Simulation summary

1. 21R-SiC (space group R3m): r²SCAN+rVV10 (remark: doubtful: it includes the strain energy of another functional's geometry) E_f -0.36 eV per atom; vs lab value: SiC (β, cubic, F-43m): formation enthalpy -65.3 kJ/mol, or -0.338 eV/atom (298 K)
2. rhombohedral Al2 Ba1 Hf1 O6 (space group R32): PBEsol E_f -2.99 eV per atom
3. orthorhombic Al2 Co1 (space group Cmmm): LDA mean atomic volume 12.2 A^3/atom
4. WMo3S8 (space group P-6m2): LDA calculated minimum direct energy gap 1.533 eV
5. tetragonal Ba1 Ca1 O6 Sn2 (space group P4/mmm): PBE calculated minimum direct energy gap 1.640 eV
6. rhombohedral Cs2 Ga2 O3 S1 (space group R-3m): LDA mean atomic volume 21.5 A^3/atom
7. orthorhombic ordered KCl0.5I0.5 (space group Amm2): LDA E_f -2.11 eV per atom
8. zircon-type lutetium orthovanadate: PBE (remark: without LO-TO splitting) top zone-centre optical mode 885 1/cm; vs lab value: highest zone-centre phonon 901 cm⁻¹ (Raman)
9. L11 PtCu (space group R-3m), -2% uniaxial strain along [0001]: LDA DOS within ~0.2 eV of EF 0.413 states/eV per atom, mean magnitude of the group velocity on the Fermi surface 7.527 10⁵ m/s, strain energy Es 5.668 meV per atom, applied uniaxial stress (σ > 0 for tension) -7.000 GPa
10. rock-salt potassium fluoride, under uniaxial strain of +2% in the [001] direction: GW (G₀W₀@LDA) calculated energy gap 10.12 eV; vs lab value: unstrained KF (rocksalt, Fm-3m): band gap 10.7 eV
11. rhombohedral ordered Mg0.5Zn0.5Te (space group R3m): r2SCAN mean atomic volume 31.1 A^3/atom
12. trigonal Bi1 Cd2 P1 Te6 (space group P31m): PBE+D3(BJ) E_f -0.03 eV per atom